compound; symmetry; case; theory; remark; result; experiment
Cd3S2Se; Cm; P_Se (site 1 of 2), 1 in 6; PBE; doubtful: it includes the strain energy of another functional's geometry; substitution energy E_sub 2.1 eV; -
CsI3; Pnma; (001) surface, 10.5 Å film; MS2; -; E_vac − E_VBM 6.3 eV; -
Nb4N5; I4/m; -; LDA; -; N(E) within ~0.4 eV of E_F 0.242 states/eV per atom; -
BaSrAu10; P6/mmm; -; PBEsol; doubtful: the k-mesh, or the interpolation on it, may be too coarse; "crystal density 14.45 g/cm^3; average nearest-neighbor distance 2.880 Å; lattice constant a 5.634 Å; unit-cell edge length c 9.173 Å; mean interatomic distance between barium and its 18 nearest neighbouring atoms 3.511 Å; mean interatomic distance between strontium and its 18 nearest neighbouring atoms 3.501 Å"; -
Al3As2Sb; Imm2; -; PBE; doubtful: it includes the strain energy of another functional's geometry; ΔE_f -0.4 eV/atom; -
Sc4InAl3N8; P2/m; -; PET-OMAD-S (machine-learned potential); -; ΔE_f -1.4 eV/atom; -
La3In4I; I4/mcm; -; r2SCAN+D4; -; N(E) within ~0.4 eV of E_F 0.409 states/eV per atom; -
TiVAl2O6; R-3; Vac_O^×, 40-atom cell; PBEsol; -; "average outward displacement of the defect's nearest neighbors -0.057 Å; maximum host-atom displacement 0.183 Å"; -
B2 ScAg; Pm-3m; neutral Sc vacancy, 32-atom cell; PBEsol; -; N(E) within ~0.4 eV of E_F 0.923 states/eV per atom; -
FeCu5PtNi; Amm2; -; r2SCAN; -; "crystal density 10.77 g/cm^3; average nearest-neighbor distance 2.517 Å; lattice constant a 4.216 Å; length of lattice vector b 5.094 Å; unit-cell edge length c 9.010 Å; mean interatomic distance between iron and its 12 nearest neighbouring atoms 2.580 Å"; -
HfTi2VO8; Cm; -; PBE; -; volume 13 A^3/atom; -
Fe3NiS4; -; nanosheet; PBE; doubtful; "average nearest-neighbor distance 2.169 Å; distance between the outermost atomic planes 2.495 Å; lattice constant a 5.093 Å; mean interatomic distance between iron and its 4 nearest neighbouring atoms 2.176 Å; mean interatomic distance between nickel and its 4 nearest neighbouring atoms 2.235 Å"; -
AlBN2; P3m1; B_Al^×, 36-atom cell; PBEsol; -; "theoretical widest gap in the density of states around E_F 4.093 eV; theoretical gap between the highest occupied and lowest unoccupied levels 4.093 eV"; -
ordered Ge1.5Si1.5N4; P-6; V_Ge^×, 28-atom cell; optB86b-vdW; -; "theoretical widest gap in the density of states around E_F 2.366 eV; theoretical gap between the highest occupied and lowest unoccupied levels 0.000 eV"; -
CoFe (11-20) surface; R-3m; 3.7 Å film; PBEsol; -; vacuum work function 4.3 eV; -
Cs2FI; P4/mbm; (100) surface, 17.4 Å film; HSE06; -; theoretical direct band gap 3.162 eV; -
Ge3Si; Cm; neutral Si vacancy (site 1 of 3), 36-atom cell; PBEsol; doubtful; "M_tot per cell 0.221 Bohr magnetons; maximum site-projected spin moment 0.020 Bohr magnetons"; -
ordered Ta0.5Nb0.5C; P-3m1; -; SevenNet-0 (machine-learned potential); -; volume 12 A^3/atom; -
IrAl3 (11-20) surface; R-3m; 8.6 Å film; r2SCAN+rVV10; -; vacuum work function 4.4 eV; -
GaVC2; P3m1; Ge_Ga (4-fold site), 1 in 8; PBEsol; doubtful; substitution energy E_sub -0.6 eV; -
Sc2BiSbSe4Te2; Cm; sheet, 1 layer; HSE06; doubtful; E_vac − E_VBM 4.8 eV; -
sinoite (Si2N2O); -; (110) surface, 18.9 Å film; PBE; -; surface energy σ 1.8 J/m^2; -
CuAl (110) surface; P4/mmm; 10.3 Å film; RPBE+D3; -; theoretical electronic band gap 0.0 eV; bulk CuAl (body-centered orthorhombic): band gap = 0 eV (metallic, no gap)
body-centered cubic Li; -; Li_i^×, 32-atom cell, from the pure elements; MACE-MPA-0 (machine-learned potential); -; defect formation enthalpy ΔH_f 0.7 eV; -
Al3GaP2As2; Pm; -; MACE-MPA-0 (machine-learned potential); -; energy relative to the composition-weighted average of Al2PAs and Ga2PAs in their Pmc21 forms 2.494 meV/atom; -
ordered Cs0.25K0.75Cl; Pm-3m; V_Cl^× (next to 6 K), 32-atom cell; PBE; -; "theoretical widest gap in the density of states around E_F 3.691 eV; theoretical gap between the highest occupied and lowest unoccupied levels 0.161 eV"; -
Be2B; -; (111)-oriented slab, about 11 Å thick, with Ti for the outermost Be; PBE; -; "N(E) within ~0.2 eV of E_F 0.402 states/eV per atom; spin polarisation near the Fermi level 34.40 %; maximum site-projected spin moment 0.396 Bohr magnetons"; -
W2MoSi6; C222; -; PET-OMat-S (machine-learned potential); -; volume 14 A^3/atom; -
FeB4; -; (010) film, about 8 Å thick, with C for the outermost B; PBEsol; doubtful; "average nearest-neighbor distance 1.688 Å; distance between the outermost atomic planes 6.942 Å; substituent–host NN distance in the slab 1.499 Å"; -
KHgAs (11-20) surface; P63/mmc; 9.0 Å film; HSEsol; -; theoretical electronic band gap 1.4 eV; bulk KHgAs (P63/mmc): band gap = 0.14 eV (single crystal, thermal activation fit of resistivity)
ordered In0.5Ga0.5N (11-20) surface; R3m; 6.8 Å film; PBE; -; electron affinity (EA) 4.5 eV; -
orthorhombic PtSi (010) surface; -; 9.0 Å film; r2SCAN+rVV10; doubtful; N(E) within ~0.2 eV of E_F 0.333 states/eV per atom; -